Calculated properties

crystal & symmetry & system & theory & remark & result & experimental value \\
\hline
Cd4ZnSe5 & No. 160 & - & HSE06 with spin-orbit coupling & - & offset of the lowest direct bandgap above the fundamental bandgap (HSE06 hybrid functional with spin–orbit interaction) 0.00 eV; HSE06 band gap reduction due to spin-orbit coupling 0.14 eV & - \\
Pd5Zn2Al & Pbam & - & r2SCAN meta-GGA & - & elongation of the equilibrium crystal habit 1.01; equilibrium morphology flatness 1.038; fractional area of the dominant set of symmetry-equivalent faces on the Wulff polyhedron 24 %; area-averaged γ of the equilibrium crystal shape (ECS) 1.57 J/m2; energy of formation of a 5 nm nanocrystal -0.473 eV/atom; equilibrium morphology sphericity 0.95 & - \\
Sn7GeO16 & Immm & Al on Ge's site & the study of a defect (r2SCAN, against HSE06's band edges, with one trapped carrier's self-interaction removed) & - & defect formation energy at mid-gap under the most favorable growth conditions 1.23 eV & - \\
TiCo & No. 221 & - & DFT (PBEsol) & - & compression modulus 180 GPa & bulk modulus 154 GPa \\
Ni2SiTe2 & No. 194 & - & r2SCAN+rVV10 & - & compression modulus 40 GPa & - \\
Ti3GeN & No. 63 & (150) slab & r2SCAN+rVV10 & - & surface energy σ 2.36 J/m2 & - \\
permingeatite (Cu3SbSe4) & - & - & r2SCAN+rVV10 & - & compression modulus 69 GPa & - \\
InGaSe2 & No. 156 & - & G0W0@r2SCAN & - & calculated Eg (G0W0) 1.48 eV & - \\
Ag3BiSe4 & C2/m & (110) surface & r2SCAN meta-GGA & - & surface energy σ 0.38 J/m2 & - \\
Ta3NbC4 & Cmmm & - & r2SCAN meta-GGA & 100% if the elements aren't told apart & fractional area of the dominant set of symmetry-equivalent faces on the Wulff polyhedron 66 % & - \\
Zn4TeSe3 & No. 160 & - & r2SCAN meta-GGA & - & shear modulus μ 29 GPa; Young's modulus E 74 GPa & - \\
La5Ta2O12 & No. 12 & - & r2SCAN meta-GGA & - & cell volume per atom 15.6 Å3/atom & - \\
Ti(CO3)2 & No. 205 & (111) slab & r2SCAN meta-GGA & - & ionisation energy 7.87 eV & - \\
RaZrO3 & No. 221 & (211) slab & r2SCAN meta-GGA & - & surface energy σ 1.32 J/m2 & - \\
Ba2Zr7O16 & R-3 & - & r2SCAN meta-GGA & - & cell volume per atom 13.2 Å3/atom & - \\
CaNiIn4 & Cmcm & - & r2SCAN+rVV10 & - & compression modulus 65 GPa & - \\
NiIrF6 & No. 148 & - & r2SCAN meta-GGA & - & magnetization M 0.38 μB per atom & - \\
Ag2ZnSnTe3S & No. 8 & - & r2SCAN+rVV10 & - & compression modulus 50 GPa & - \\
CsSc3Te4 & No. 194 & - & r2SCAN meta-GGA & - & shear modulus μ 23 GPa; Young's modulus E 59 GPa & - \\
beta-MnNi & - & point defect B_i & r2SCAN meta-GGA & - & lattice volume expansion due to a single boron interstitial 6.8 Å³; B-induced change in net cell magnetic moment (one atom added) -4.93 μ_B & - \\
Ti3Se4 & No. 176 & (21-30) slab & DFT (PBEsol) & - & work function 4.63 eV & - \\
Mn6N5 & No. 12 & - & r2SCAN meta-GGA & - & calculated band gap 0.00 eV & - \\
V6FeAl & No. 200 & (210) slab & r2SCAN meta-GGA & - & work function 4.12 eV & - \\
Zn2VO4 & Imma & - & r2SCAN meta-GGA & - & compression modulus 182 GPa & - \\
Zn4Sn3MoP16O48 & No. 1 & - & r2SCAN meta-GGA & - & cell volume per atom 13.9 Å3/atom & - \\
La3CuGeSe7 & No. 173 & (10-11) slab & r2SCAN meta-GGA & - & surface energy σ 0.63 J/m2 & - \\
CuInTe2 & No. 122 & - & HSE06+D3 & - & magnetization M 0.00 μB per atom & - \\
Y3ScO6 & No. 206 & - & r2SCAN+rVV10 & - & cell volume per atom 14.0 Å3/atom & - \\
Cd(NO3)(OH)·H2O & No. 61 & (010) slab & band alignment (HSE06, as a correction to r2SCAN+rVV10) & - & lowest energy barrier for charge injection from rutile-phase TiO2 with the HSE06 hybrid functional 0.26 eV; energy barrier for hole transfer from rutile-phase TiO2 calculated with HSE06 0.26 eV; CBO with respect to rutile TiO2 (HSE06, lowest-energy surface) 1.64 eV & - \\
Zn2SnGeP4 & No. 82 & - & r2SCAN+rVV10 & - & E_f -0.26 eV/atom & - \\
Sm2S3 & No. 62 & - & the study of doping limits (r2SCAN, against HSE06's band edges) & - & n-type pinning energy below the CBM -1.40 eV; p-type pinning level E_pin − E_VBM 0.12 eV; larger of the n-type and p-type doping limits 0.12 eV & - \\
RaCa2O3 & No. 164 & - & r2SCAN meta-GGA & - & E_f -2.86 eV/atom & - \\